Simulation summary

## SnPbO$_3$ (space group R3)
PBEsol results
theoretical bandgap energy: 1.9 eV
measured: SnPbO3 (Fd-3m): band gap = 2.8 eV (powder, UV-vis diffuse reflectance)

## In$_4$AsP$_3$ (space group Cm)
r²SCAN+D4 results
theoretical bandgap energy: 0.9 eV